Calculated properties

Calculations on Co2FeSi [Fm-3m] with LAK yield a volume per atom of 11.4 Å³ per atom. Calculations on alpha-magnesium bismuthide with HSEsol yield a volume per atom of 27.2 Å³ per atom. Experiment gives BiTaO4 (Pnna) a volume of 13.72 Å³/atom (diffraction). Calculations on BiTaO4 (bismuth tantalate) [Pnna] with BLYP yield a volume per atom of 14.9 Å³ per atom. In the lab, BaSnS2 (P21/c) shows a volume of 28.57 Å³/atom (diffraction). Calculations on BaSnS2 [P21/c] with r²SCAN yield a volume per atom of 29.7 Å³ per atom.